Compound & Symmetry & Case & Theory & Remark & Result & measured \\
\hline
NaLi2BrI2 & I4/mmm & at 1 GPa & AM05 & - & atomic volume 26 Å^3/atom & - \\
LaCuO3 & R-3c & +1.2% uniaxial strain along [11-20] & MACE-MPA-0 (machine-learned potential) & - & atomic volume 12 Å^3/atom & unstrained LaCuO3 (R-3c): volume 11.54 Å³/atom (diffraction) \\
cadmium orthosilicate (Cd$_2$SiO$_4$) & I-42m, tetragonal & - & r2SCAN meta-GGA & - & calculated density 4.913 g/cm3; average nearest-neighbor distance 1.792 Å; cell length a 5.280 Å; lattice parameter c 7.686 Å; O-site bond distance averaged over the first neighbor shell 1.634 Å & - \\
Al5As3Sb2 & I-4m2 & - & DFT (PBEsol) & - & reciprocal of the direction-averaged inverse hole effective mass 0.215 m_0; arithmetic mean of the Voigt and Reuss shear moduli 34.20 GPa; E$_{VRH}$ 87.02 GPa; elastic constant C$_{11}$ 116.8 GPa; elastic constant C$_{12}$ 27.29 GPa & - \\
ordered Sn$_{0.5}$Ge$_{0.5}$Se$_2$ & C2/m, monoclinic & +1.5% biaxial strain in the (100) plane, other dimensions held & r2SCAN+D3(BJ) & - & average nearest-neighbor distance 2.612 Å; shortest Se–neighbor distance in the first coordination shell 2.579 Å; longest Se–X distance (X = first-shell neighbor) 2.715 Å & - \\
α-beryllia & - & +1% biaxial strain in the (10-10) plane & DFT (PBEsol) & - & lowest zone-center optical phonon frequency (negative if imaginary) 319.4 1/cm; κ$_l$,avg (300 K) 330.6 W/m·K; lattice thermal conductivity κ$_⊥$ (normal to c) at 300 K 333.9 W/m·K; c-axis component of the lattice thermal conductivity tensor at 300 K 324.1 W/m·K; mean phonon thermal conductivity κ$_{ph}$ at 300 K, excluding phonon-isotope scattering 337.7 W/m·K & unstrained BeO (P63mc): thermal conductivity 2.1 W/(cm K) (density 2.8 g/cm3); unstrained BeO (bromellite, P63mc): thermal conductivity 370 W/(m K) (in the basal plane); unstrained BeO (wurtzite, P63mc): thermal conductivity 260 W/(m K) \\
Ca3SnF2 & Cmcm & - & HSE06 hybrid DFT & - & calculated band gap 1.5 eV & - \\
RbYIn$_2$F$_6$ & R3, rhombohedral & - & SevenNet-0 (machine-learned potential) & without LO-TO splitting & highest phonon wavenumber at q = 0 (without LO–TO splitting) 427 1/cm & - \\
Ba4Ir2Pt2C3N & Fmmm & - & DFT (PBEsol) & - & θ$_D$^el 256.3 K & - \\
Zr$_2$S & P-3m1, trigonal & - & r2SCAN meta-GGA & doubtful: two programs disagree under PBEsol & atomic volume 20 Å^3/atom & - \\
hexagonal germanium oxide & - & -0.8% uniaxial strain along [1-100] & DFT (PBEsol) & - & lowest zone-center optical phonon frequency (negative if imaginary) 114.4 1/cm; ⟨ε$_∞$⟩ 3.216; n$_{avg}$ (long-wavelength limit, mean over directions) 1.793 & unstrained GeO2 (P42/mnm): electronic permittivity 4.4 (along c); unstrained GeO2 (crystalline, 4-coordinated Ge, P3121): refractive index 1.708 (at 589 nm, mean over crystal directions if anisotropic) \\
Lu$_5$In & P4/mmm, tetragonal & - & DFT (PBEsol) & without LO-TO splitting & highest phonon wavenumber at q = 0 (without LO–TO splitting) 130 1/cm & - \\
CaLu2Ru & P4/mmm & - & r2SCAN meta-GGA & - & (ρλ)_c 15.04 10⁻¹⁶ Ω m² & - \\
MoGaSb & I4mm, tetragonal & - & DFT (PBEsol) & - & average DOS within approximately ±0.4 eV of the Fermi level 0.261 states/eV per atom; highest Gamma-point phonon wavenumber of the calculated cell 237.4 1/cm & - \\
NaLi2Fe3O6 & C2/m & - & r2SCAN meta-GGA & - & magnetization M 1.2 Bohr magnetons per atom & - \\
Hf$_2$TaC$_3$ & P-3m1, trigonal & - & HSE06 hybrid DFT & - & K$_0$ 282 GPa & - \\
LaFeF$_6$ & Fm-3m, cubic & -1.6% biaxial strain in the (110) plane & CAM-B3LYP & - & calculated band gap 8.4 eV & - \\
CrIr5 & P-62m & - & HISS & - & average DOS within approximately ±0.2 eV of the Fermi level 0.479 states/eV per atom & - \\
NaLiNb$_2$O$_4$ & P-6m2, hexagonal & 2 + 2 superlattice & r2SCAN meta-GGA & - & electron band mass 1.70 m_0 & - \\
ZrPd2Au & I4/mmm & - & r2SCAN meta-GGA & - & average DOS within approximately ±0.2 eV of the Fermi level 0.322 states/eV per atom; average electron speed at the Fermi level 6.041 10⁵ m/s & - \\
nickel monoboride (NiB) & I4$_1$/amd, tetragonal & - & PET-OMAD-S (machine-learned potential) & - & arithmetic mean of the Voigt and Reuss shear moduli 109.7 GPa; E$_{VRH}$ 290.0 GPa; E − E(Cmcm) 0.76 meV per atom; ν$_{VRH}$ 0.322; polycrystalline P-wave velocity 7.537 km s⁻¹; S-wave velocity of the polycrystalline material 3.865 km s⁻¹ & - \\
sodium bismuth disulfide (NaBiS$_2$) & R-3m, rhombohedral & on the lattice of NaBiSe2 & DFT (PBEsol) & - & total (electronic + ionic) dielectric constant 97 & - \\
SrZnAsF & P4/nmm & - & DFT (PBEsol) & without LO-TO splitting & highest phonon wavenumber at q = 0 (without LO–TO splitting) 292 1/cm & - \\
La$_4$CdNiO$_4$ & Cmmm, orthorhombic & - & PET-OMat-S (machine-learned potential) & - & θ$_D$^el 224.8 K & - \\